First-principles data

LaYPd₂In₄ [#38] was studied in r²SCAN+D3(BJ)-ATM, where its calculated E_gap equals 0.00 eV.
Within rev-vdW-DF2, Nb₂W₃Mo₄ [#164] is found to have a calculated E_gap of 0.00 eV.
Within GGA-PBEsol, ordered Sc₂Hf₁.₅Ti₀.₅Ir₃ [#8] is found to have a calculated E_gap of 0.00 eV.
Within GGA-PBEsol, ScInN2 [P3m1] is found to have a calculated E_gap of 1.19 eV.
Within HSE12s, a LaYGeSe(11-20) slab [#160] (6.3 Å film) is found to have a calculated E_gap of 0.00 eV.
Within HSE, an Ag₄In₅(100) slab [#12] (5.0 Å film) is found to have a calculated E_gap of 0.00 eV.
a NbMn₄P₂(001) slab [#136] (7.2 Å film) was studied in HISS, where its calculated E_gap equals 0.00 eV.
an ordered Sr₃In₀.₅Al₀.₅(100) slab [#139] (14.3 Å film) was studied in HSE, where its calculated E_gap equals 0.00 eV.
a FrAuSe(100) slab [#63] (3.6 Å film) was studied in HSE, where its calculated E_gap equals 2.10 eV.
KNaGe2As2 [P3m1] was studied in GGA-PBEsol, where its calculated E_gap equals 0.35 eV.
a ZrTi₂VN₄(11-20) slab [#166] (4.5 Å film) was studied in PBEsol+DMFT, where its calculated E_gap equals 0.00 eV.
Within TM, an ordered Ga₀.₆Al₀.₄As(100) slab [#119] (8.0 Å film) is found to have a calculated E_gap of 1.08 eV. Measurements on Ga0.6Al0.4As (alloy, F-43m) find a band gap of 1.92 eV (film, 296 K, band-edge photoluminescence peak energy, composition by AES).
Within r²SCAN, an ordered Ba₀.₅Ca₀.₅Te₂(100) slab [#125] (6.9 Å film) is found to have a calculated E_gap of 1.52 eV.
Within r²SCAN, RbGdTe₄ [#125] is found to have a calculated E_gap of 0.22 eV.
SrBF₅ [#38] was studied in r²SCAN, where its calculated E_gap equals 7.86 eV.
Within HSE12s, a WTi₃C₄(100) slab [#139] (6.4 Å film) is found to have a calculated E_gap of 0.00 eV.
A freestanding sheet of Ge₃Te₄ [#166] (2 layers) was studied in HSE, where its calculated E_gap equals 0.00 eV.
Within HSE, NiAg₂Cu₃Ir [#8] is found to have a calculated E_gap of 0.00 eV.
an ordered Sb₂Se₀.₅Te₂.₅(100) slab [#44] (8.7 Å film) was studied in SCAN+rVV10, where its calculated E_gap equals 0.00 eV.
Within BEEF-vdW, Au₃Cu₂ [#12] is found to have a calculated E_gap of 0.00 eV.
Within r²SCAN, an Ir₄Co(10-11) slab [#166] (9.3 Å film) is found to have a calculated E_gap of 0.00 eV.
an AgCuIn₂Se₄(100) slab [#121] (5.9 Å film) was studied in GGA-PBEsol, where its calculated E_gap equals 0.47 eV. Experiment gives AgCuIn2Se4 (alloy, I-42d) a band gap of 1.09 eV (film, 300 K, optical transmission).
The (001) surface of Ba2Ag2S2Se [C2/m] (17.8 Å film) was studied in HSE, where its calculated E_gap equals 2.07 eV.
Zr₅Cu₂Ga [#139] was studied in GGA-PBEsol, where its calculated E_gap equals 0.00 eV.